Calculated properties

We ran DFT (r2SCAN) on NaCl-type Al0.75Sc0.25N with 2.08% Mg and 2.08% Hf substitution on the cation sublattice (stress-free, one quasi-random Al34Sc12HfMgN48 cell) (remark: not checked against measurements) and found that its a lattice parameter is 4.195 angstrom.
We ran r2SCAN+rVV10 on the 8-formula-unit BaZrO3 perovskite supercell with 2 Hf substituted for Zr (one quasi-random cell, stress-free, space group Cmcm, pseudocubic axes a ≤ b ≤ c) (remark: not checked against measurements; its symmetry isn't settled) and found that its unit cell parameter a is 4.187 angstrom, its unit-cell edge length b is 4.187 angstrom, its lattice parameter c is 4.187 angstrom, its V_f.u. is 73.41 Å^3 and its mean bridging-anion bond angle between neighbouring octahedra is 178.7 °.
When hafnium-doped, cation-deficient Al0.75Sc0.25N, hexagonal BN-like polymorph with planarity enforced, 6.25% dopant and 2.08% compensating vacancies on cation sites (clamped to the wurtzite phase's (0001) plane at -2% biaxial strain, one quasi-random Al32Sc12Hf3N48 cell) is calculated with DFT (PBEsol) (remark: not checked against measurements), the a lattice parameter is 3.216 angstrom and the lattice constant c is 4.575 angstrom.
When layered hexagonal (held flat) Al0.75Sc0.25N with C on 4.17% of the anion sites and O on 4.17% of the anion sites (stress-free, one quasi-random Al36Sc12C2N44O2 cell) is calculated with r2SCAN+rVV10 (remark: not checked against measurements), the a lattice parameter is 3.385 angstrom and the lattice constant c is 4.299 angstrom.
When Ni3Sn4 [C2/m] (Ni3Sn4-type structure, axes b < c < a, β = 105°) is calculated with DFT (r2SCAN), the unit-cell parameter a is 12.177 angstrom, the cell parameter along the b axis is 4.063 angstrom, the lattice parameter c is 5.204 angstrom and the interaxial angle β is 105.11 °. As measured, it has a = 12.214, b = 4.06, c = 5.219 Å (diffraction, on the paper's own axes).
When TiO2:Sb (anatase, 4 Sb in place of Ti plus 1 vacant Ti site per 16 f.u.) (lowest arrangement found, stress-free, space group P1, the ideal anatase cell's axes a ≤ b) is calculated with DFT (LDA) (remark: not checked against measurements), the unit cell parameter a is 3.784 angstrom, the unit-cell edge length b is 3.807 angstrom, the lattice parameter c is 9.579 angstrom, the V_f.u. is 34.50 Å^3 and the maximum deviation from 90° of the angles between lattice vectors is 0.2 °.
When Al0.75Sc0.25N in the flat-layer P6_3/mmc-type hexagonal structure (planarity imposed), with Zn on 2.08% and Hf on 2.08% of cation sites (stress-free, one quasi-random Al34Sc12HfZnN48 cell) is calculated with DFT (r2SCAN) (remark: not checked against measurements), the a lattice parameter is 3.408 angstrom and the lattice constant c is 4.287 angstrom.
When Li-doped polar orthorhombic HfO2 (Pca2₁) with Li on 6.25% of cation sites and charge-compensating vacancies on 4.69% of O sites (stress-free, one quasi-random Hf30Li2O61 cell) is calculated with hybrid DFT (HSE06) (remark: not checked against measurements), the a lattice parameter is 5.209 angstrom, the cell parameter b is 5.044 angstrom and the lattice constant c is 5.090 angstrom.
We ran DFT (LDA) on AlN in the flat-layer P6_3/mmc-type hexagonal structure (planarity imposed), with Ca on 16.7% and Ti on 16.7% of cation sites (clamped to the wurtzite phase's (0001) plane at +3% biaxial strain, one quasi-random Al32Ca8Ti8N48 cell) (remark: not checked against measurements) and found that its a lattice parameter is 3.326 angstrom and its lattice constant c is 4.347 angstrom.
When perovskite BaTiO3 with 1 Mg for Ti and 1 O vacancy in 8 formula units (lowest arrangement found, stress-free, space group Cm, pseudocubic axes a ≤ b ≤ c) is calculated with DFT (PBEsol) (remark: not checked against measurements), the unit cell parameter a is 3.977 angstrom, the unit-cell edge length b is 3.977 angstrom, the lattice parameter c is 4.031 angstrom, the V_f.u. is 63.77 Å^3, the mean bridging-anion bond angle between neighbouring octahedra is 172.6 ° and the maximum deviation from 90° of the angles between lattice vectors is 0.1 °.
When Sc-doped polar orthorhombic HfO2 (Pca2₁) with Sc on 12.5% of cation sites and charge-compensating vacancies on 3.12% of O sites ((001) film at 0% biaxial strain, one quasi-random Hf28Sc4O62 cell) is calculated with DFT (PBEsol) (remark: not checked against measurements), the a lattice parameter is 5.202 angstrom, the cell parameter b is 5.027 angstrom and the lattice constant c is 5.053 angstrom.
We ran DFT (LDA) on zinc-blende-type Al0.75Sc0.25N alloyed with Zn and Zr at cation fractions of 2.08% and 2.08%, respectively (stress-free, one quasi-random Al34Sc12ZrZnN48 cell) (remark: not checked against measurements) and found that its a lattice parameter is 4.474 angstrom.
We ran r2SCAN+rVV10 on rock salt AlN with Li on 12.5% of the cation sites and P on 12.5% of the cation sites (stress-free, one quasi-random Al36Li6P6N48 cell) (remark: not checked against measurements) and found that its a lattice parameter is 4.032 angstrom.
When a perovskite (BaZrO3)_8 cell with N occupying 1 and F occupying 1 of the O positions (lowest arrangement found, stress-free, space group Pmm2, pseudocubic axes a ≤ b ≤ c) is calculated with DFT (PBEsol) (remark: not checked against measurements; its symmetry isn't settled), the unit cell parameter a is 4.167 angstrom, the unit-cell edge length b is 4.184 angstrom, the lattice parameter c is 4.207 angstrom, the V_f.u. is 73.34 Å^3 and the mean bridging-anion bond angle between neighbouring octahedra is 171.3 °.
When layered hexagonal (held flat) AlN with Mg on 12.5% of the cation sites and Hf on 12.5% of the cation sites, with the dopants filling whole columns along c (stress-free, Al36Mg6Hf6N48 cell) is calculated with DFT (r2SCAN) (remark: not checked against measurements), the a lattice parameter is 3.369 angstrom and the lattice constant c is 4.302 angstrom.
When sphalerite-type Zn0.67Mg0.33O with Ga occupying 4.17% of the cation sublattice and compensating vacancies occupying 2.08% of it (stress-free, one quasi-random Zn29Mg16Ga2O48 cell) is calculated with DFT (PBEsol) (remark: not checked against measurements), the a lattice parameter is 4.555 angstrom.